DFT results

Crystal & Space group & System & Functional & Result & measured \\
\hline
hcp Mg & P63/mmc & - & DFT (PBEsol) & elastic stiffness c33 69.50 GPa; elastic stiffness c44 18.72 GPa; VRH Poisson's ratio 0.274; isotropic aggregate V$_{P}$ 6.019 km s⁻¹; transverse wave speed c$_{T}$ in a polycrystalline solid 3.357 km s⁻¹; θ$_{D}$ from the mean sound velocity 394.3 K & C33 61.7 GPa (experimental value quoted from the AIP Handbook), C44 17 GPa (single crystal), Poisson's ratio 0.28 (polycrystal, 293 K), longitudinal speed of sound 5.74 km/s (ultrasonic), transverse speed of sound 3.06 km/s, Debye temperature 330 K (hcp, 298 K, calorimetric) \\
scheelite-type BaMoO$_{4}$ & I4$_{1}$/a, No. 88 & - & DFT (PBEsol) & elastic stiffness c33 84.01 GPa; elastic stiffness c44 27.91 GPa; VRH Poisson's ratio 0.325; isotropic aggregate V$_{P}$ 4.389 km s⁻¹; transverse wave speed c$_{T}$ in a polycrystalline solid 2.237 km s⁻¹; θ$_{D}$ from the mean sound velocity 294.1 K & Debye temperature 295 K (calorimetric, relaxation calorimetry at very low temperatures) \\
K$_{2}$SrC$_{2}$O$_{6}$ & R$\bar{3}$m, No. 166 & - & DFT (PBEsol) & elastic stiffness c33 53.56 GPa; elastic stiffness c44 13.64 GPa; VRH Poisson's ratio 0.311; isotropic aggregate V$_{P}$ 5.027 km s⁻¹; transverse wave speed c$_{T}$ in a polycrystalline solid 2.631 km s⁻¹; θ$_{D}$ from the mean sound velocity 356.7 K & - \\
chalcopyrite AgGaSe$_{2}$ & I$\bar{4}$2d, No. 122 & - & DFT (PBEsol) & elastic stiffness c33 70.94 GPa; elastic stiffness c44 23.38 GPa; VRH Poisson's ratio 0.361; isotropic aggregate V$_{P}$ 3.855 km s⁻¹; transverse wave speed c$_{T}$ in a polycrystalline solid 1.800 km s⁻¹; θ$_{D}$ from the mean sound velocity 208.2 K & C33 70.7 GPa (inelastic neutron scattering), C44 21.2 GPa (inelastic neutron scattering), Debye temperature 156 K (chalcopyrite) \\
ordered AlP$_{0.5}$As$_{0.5}$ & P$\bar{4}$m2, No. 115 & +4.5% biaxial strain parallel to (001) & DFT (PBEsol) & elastic stiffness c33 83.80 GPa; elastic stiffness c44 55.21 GPa; elastic strain energy 29.00 meV/atom; mean in-plane stress σ$_{∥}$ (positive = tensile) 4.574 GPa; VRH Poisson's ratio 0.244; isotropic aggregate V$_{P}$ 6.377 km s⁻¹ & - \\
ordered In$_{0.5}$Al$_{0.5}$N & P3m1, No. 156 & - & DFT (PBEsol) & elastic stiffness c33 332.7 GPa; elastic stiffness c44 62.08 GPa; VRH Poisson's ratio 0.297; Vickers hardness (empirical model) 11.44 GPa; isotropic aggregate V$_{P}$ 6.938 km s⁻¹; transverse wave speed c$_{T}$ in a polycrystalline solid 3.725 km s⁻¹ & - \\
O3-NaScO$_{2}$ & - & - & DFT (PBEsol) & elastic stiffness c33 175.2 GPa; elastic stiffness c44 51.37 GPa; VRH Poisson's ratio 0.223; isotropic aggregate V$_{P}$ 7.695 km s⁻¹; transverse wave speed c$_{T}$ in a polycrystalline solid 4.595 km s⁻¹; θ$_{D}$ from the mean sound velocity 668.3 K & - \\
BaAlGeH & P3m1 & at 2 GPa & DFT (PBEsol) & elastic stiffness c33 68.51 GPa; elastic stiffness c44 49.67 GPa; VRH Poisson's ratio 0.203; isotropic aggregate V$_{P}$ 4.863 km s⁻¹; transverse wave speed c$_{T}$ in a polycrystalline solid 2.969 km s⁻¹; θ$_{D}$ from the mean sound velocity 360.0 K & - \\
C40 NbSi$_{2}$ & P6$_{4}$22, No. 181 & - & DFT (PBEsol) & elastic stiffness c33 469.4 GPa; elastic stiffness c44 138.8 GPa; VRH Poisson's ratio 0.185; isotropic aggregate V$_{P}$ 8.217 km s⁻¹; transverse wave speed c$_{T}$ in a polycrystalline solid 5.108 km s⁻¹; θ$_{D}$ from the mean sound velocity 689.4 K & C33 468 GPa (single crystal, resonant ultrasound spectroscopy), C44 145.3 GPa (single crystal, resonant ultrasound spectroscopy), Poisson's ratio 0.18 (295 K, resonant ultrasound), Debye temperature 579 K (calorimetric, low-temperature specific heat) \\
AlBN$_{2}$ & R3m, No. 160 & -0.8% biaxial strain parallel to (0001) & DFT (PBEsol) & elastic stiffness c33 693.3 GPa; elastic stiffness c44 118.1 GPa; elastic strain energy 1.973 meV/atom; mean in-plane stress σ$_{∥}$ (positive = tensile) -4.777 GPa; VRH Poisson's ratio 0.266; isotropic aggregate V$_{P}$ 11.70 km s⁻¹ & - \\
AlBAs$_{2}$ & P3m1, No. 156 & - & DFT (PBEsol) & elastic stiffness c33 244.6 GPa; elastic stiffness c44 46.35 GPa; VRH Poisson's ratio 0.231; Vickers hardness (empirical model) 8.995 GPa; isotropic aggregate V$_{P}$ 6.289 km s⁻¹; transverse wave speed c$_{T}$ in a polycrystalline solid 3.721 km s⁻¹ & - \\
SiGe & P-6m2 & - & DFT (PBEsol) & elastic stiffness c33 189.8 GPa; elastic stiffness c44 43.59 GPa; VRH Poisson's ratio 0.221; Vickers hardness (empirical model) 8.468 GPa; isotropic aggregate V$_{P}$ 6.301 km s⁻¹; transverse wave speed c$_{T}$ in a polycrystalline solid 3.772 km s⁻¹ & - \\
cristobalite-type BAsO$_{4}$ & - & - & DFT (PBEsol) & elastic stiffness c33 106.2 GPa; elastic stiffness c44 49.12 GPa; VRH Poisson's ratio 0.189; isotropic aggregate V$_{P}$ 5.470 km s⁻¹; transverse wave speed c$_{T}$ in a polycrystalline solid 3.389 km s⁻¹; θ$_{D}$ from the mean sound velocity 491.3 K & - \\
ferroelectric LiNbO3 & R3c & - & DFT (PBEsol) & elastic stiffness c33 234.9 GPa; elastic stiffness c44 59.92 GPa; VRH Poisson's ratio 0.259; isotropic aggregate V$_{P}$ 6.590 km s⁻¹; transverse wave speed c$_{T}$ in a polycrystalline solid 3.761 km s⁻¹; θ$_{D}$ from the mean sound velocity 568.1 K & C33 244 GPa, C44 60 GPa (single crystal), Poisson's ratio 0.258 (trigonal, single crystal, 293 K, Hill average of single-crystal constants, adiabatic, resonance), longitudinal speed of sound 6.57 km/s (acoustic velocity for backward Brillouin scattering), transverse speed of sound 3.777 km/s (trigonal, single crystal, 293 K, Hill average of single-crystal constants, adiabatic, resonance), Debye temperature 571 K (from elastic constants, niobium-rich crystal) \\
MgGeN$_{2}$ & R$\bar{3}$m, No. 166 & +1.5% biaxial strain parallel to (0001) & DFT (PBEsol) & elastic stiffness c33 400.0 GPa; elastic stiffness c44 124.9 GPa; elastic strain energy 7.014 meV/atom; mean in-plane stress σ$_{∥}$ (positive = tensile) 7.740 GPa; VRH Poisson's ratio 0.191; isotropic aggregate V$_{P}$ 8.191 km s⁻¹ & - \\
defect chalcopyrite HgAl2Se4 & I-4 & - & DFT (LDA) & elastic stiffness c33 59.22 GPa; elastic stiffness c44 32.12 GPa; VRH Poisson's ratio 0.275; isotropic aggregate V$_{P}$ 3.552 km s⁻¹; transverse wave speed c$_{T}$ in a polycrystalline solid 1.981 km s⁻¹; θ$_{D}$ from the mean sound velocity 226.2 K & - \\
zircon-type ScAsO$_{4}$ & I4$_{1}$/amd, No. 141 & - & DFT (PBEsol) & elastic stiffness c33 360.6 GPa; elastic stiffness c44 82.14 GPa; VRH Poisson's ratio 0.300; isotropic aggregate V$_{P}$ 7.584 km s⁻¹; transverse wave speed c$_{T}$ in a polycrystalline solid 4.051 km s⁻¹; θ$_{D}$ from the mean sound velocity 595.1 K & - \\
MgZnTe2 & P-4m2 & -4.5% biaxial strain in the (001) plane & DFT (PBEsol) & elastic stiffness c33 80.03 GPa; elastic stiffness c44 17.48 GPa; elastic strain energy 22.42 meV/atom; VRH Poisson's ratio 0.376; isotropic aggregate V$_{P}$ 3.770 km s⁻¹; transverse wave speed c$_{T}$ in a polycrystalline solid 1.682 km s⁻¹ & - \\
rhombohedral WS$_{2}$ & - & - & rev-vdW-DF2 & elastic stiffness c33 47.36 GPa; elastic stiffness c44 16.82 GPa; VRH Poisson's ratio 0.213 & - \\
TiB2 & P6/mmm & on the lattice of MgB2 & DFT (r2SCAN) & elastic stiffness c33 294.7 GPa; elastic stiffness c44 169.2 GPa; ħω_p (directional average) 3.559 eV; ab-plane unscreened plasma frequency 3.559 eV; Drude plasma frequency for light polarized along c 3.560 eV; orientation-averaged ρλ product 24.27 10⁻¹⁶ Ω m² & unstrained TiB2 (P6/mmm): C33 432 GPa (single crystal, dynamic resonance), C44 263.2 GPa (single crystal, 300 K, rectangular parallelepiped resonance) \\
WMoC & I4$_{1}$md, No. 109 & - & DFT (r2SCAN) & elastic stiffness c33 524.9 GPa; elastic stiffness c44 162.1 GPa; ħω_p (directional average) 4.761 eV; ab-plane unscreened plasma frequency 4.859 eV; Drude plasma frequency for light polarized along c 4.557 eV; orientation-averaged ρλ product 11.93 10⁻¹⁶ Ω m² & - \\
MgGeO$_{3}$ & R$\bar{3}$c, No. 167 & - & DFT (PBEsol) & elastic stiffness c33 139.1 GPa; elastic stiffness c44 46.02 GPa; VRH Poisson's ratio 0.279; isotropic aggregate V$_{P}$ 6.354 km s⁻¹; transverse wave speed c$_{T}$ in a polycrystalline solid 3.515 km s⁻¹; θ$_{D}$ from the mean sound velocity 526.9 K & MgGeO3 (ilmenite structure, R-3): longitudinal speed of sound 7.97 km/s (polycrystal), transverse speed of sound 4.21 km/s (polycrystal) \\
O3-NaCoO$_{2}$ & - & - & DFT (LDA) & elastic stiffness c33 245.7 GPa; elastic stiffness c44 87.98 GPa; VRH Poisson's ratio 0.250; isotropic aggregate V$_{P}$ 7.593 km s⁻¹; transverse wave speed c$_{T}$ in a polycrystalline solid 4.384 km s⁻¹; θ$_{D}$ from the mean sound velocity 698.8 K & - \\
NiAs-type NiTe & P6$_{3}$/mmc, No. 194 & - & DFT (PBEsol) & elastic stiffness c33 177.4 GPa; elastic stiffness c44 34.20 GPa; ħω_p (directional average) 6.008 eV; ab-plane unscreened plasma frequency 5.632 eV; Drude plasma frequency for light polarized along c 6.697 eV; orientation-averaged ρλ product 8.073 10⁻¹⁶ Ω m² & - \\